DFT results

According to PBE, WHfO5 in I4mm (at 3 GPa) has a volume of 19.2 Å³/atom.

At the r²SCAN level, Ga4Al2P3As3 in P1 shows a volume of 21.5 Å³/atom.

According to r²SCAN, NiVSi in F-43m has a density of states within about 0.2 eV of the Fermi level of 1.121 states/eV per atom, a mean Fermi velocity of 1.487 10⁵ m/s, a spin polarisation near the Fermi level of 96.94 % and a largest spin moment on one atom of 0.981 μB.

At the LDA level, B27 titanium monosilicide shows a density of states within about 0.2 eV of the Fermi level of 0.292 states/eV per atom.

At the PBEsol level, Al2ScN3 in P63mc shows a density of 3.349 g/cm³, a mean distance to the nearest neighbour of 1.922 Å, a lattice constant a of 3.235 Å, a lattice constant c of 15.42 Å and a mean distance from the Sc site to its 4 nearest neighbours of 2.037 Å.

At the PBE level, MnZnTe2 in R3m (remark: not the ground state; doubtful: the smearing may have much effect on the result) shows a net magnetic moment of 1.25 μB/atom.

At the PBE level, Pt2Si3 in P63/mmc (+1.6% biaxial strain in the (0001) plane) shows a volume of 16.6 Å³/atom.

According to optB88-vdW, chalcopyrite cadmium tin diarsenide has a lowest optical phonon at the zone centre (negative if imaginary) of 40.83 cm⁻¹.

According to PBE, AlAgCo in I4mm (-0.8% uniaxial strain along [001]) has a mean transverse strain of 0.299 %.

According to Stillinger-Weber (force field), ordered Cd0.25Hg0.75Se in P-43m (-1% biaxial strain in the (001) plane) has a volume of 27.8 Å³/atom.

According to SevenNet-l3i5 (machine-learned potential), NbLi2AsO6 in R-3 has a bulk modulus of 164 GPa.

At the PBEsol level, NiRuSi in F-43m (on the lattice of CoNiSi) (remark: doubtful) shows a largest spin moment on one atom of 0.000 μB.

Experiment gives Sn3N4 (γ, spinel, Fd-3m) a Vickers hardness of 11 GPa. At the PBE level, β-tritin tetranitride shows an elastic constant C44 of 33.29 GPa, a Poisson's ratio (Hill average) of 0.355, a Vickers hardness (empirical estimate) of 5.221 GPa, a longitudinal speed of sound in a polycrystal of 5.191 km/s, a transverse speed of sound in a polycrystal of 2.463 km/s and an elastic Debye temperature of 319.9 K.

According to HSE06@PBE, HfSi3O8 in C2/m (+2.25% shear strain between [010] and [100]) has a calculated band gap of 5.51 eV.

Experiment gives AsI3 (R-3) an electronic permittivity of 3.9 (along c) and a refractive index of 2.59 (D0_5 type, single crystal, in the basal plane). At the PBE+D3(BJ) level, AsI3 (arsenous iodide) in R-3 shows a lowest optical phonon at the zone centre (negative if imaginary) of 43.01 cm⁻¹, a mean electronic relative permittivity of 8.650, a long-wavelength refractive index (mean over directions) of 2.941 and a birefringence (extraordinary less ordinary index) of -0.455.

At the r²SCAN level, NbTaK2O6 in R3m (-4.5% biaxial strain in the (11-20) plane) shows a mean in-plane stress, positive in tension of -19.38 GPa.

Measurements on BiAu2 (Fd-3m) find a = 7.971 Å (maldonite) and a density of 15.7 g/cm³ (Cu2Mg type, X-ray density). At the PBE level, BiAu2 in Fd-3m shows a lattice constant a of 8.082 Å, a density of 15.17 g/cm³, a mean distance to the nearest neighbour of 3.022 Å, a shortest distance from Bi to its first shell of neighbours of 3.351 Å and a longest distance from Bi to its first shell of neighbours of 3.500 Å.

At the PET-OMat-S (machine-learned potential) level, MoMn in Pm-3m shows a bulk modulus of 198 GPa.

At the PET-OMAD-S (machine-learned potential) level, ordered AlAs0.5Sb0.5 in R3m shows a volume of 25.9 Å³/atom.

In experiments on unstrained Au2Pb (Fd-3m), the volume is 20.75 Å³/atom (diffraction). According to LDA, Au2Pb in Fd-3m (+1.2% biaxial strain in the (110) plane) has a volume of 20.8 Å³/atom.

In experiments on Ti (P63/mmc), the volume is 17.66 Å³/atom (diffraction). According to PET-OMat-S (machine-learned potential), α-Ti in P63/mmc has a volume of 17.3 Å³/atom.

In experiments on unstrained MgTe (β, wurtzite, P63mc), the band gap is 3.49 eV (direct). According to GW (G0W0@PBEsol), wurtzite magnesium telluride (+3% biaxial strain in the (10-10) plane, other dimensions held) has a calculated band gap of 3.14 eV.

According to PBEsol, Ga3Pt2 in P-3m1 (remark: doubtful) has a density of states within about 0.2 eV of the Fermi level of 0.231 states/eV per atom.

At the WC level, stishovite (SiO2) in P42/mnm shows an energy relative to the I-42d structure of -64.15 meV/atom.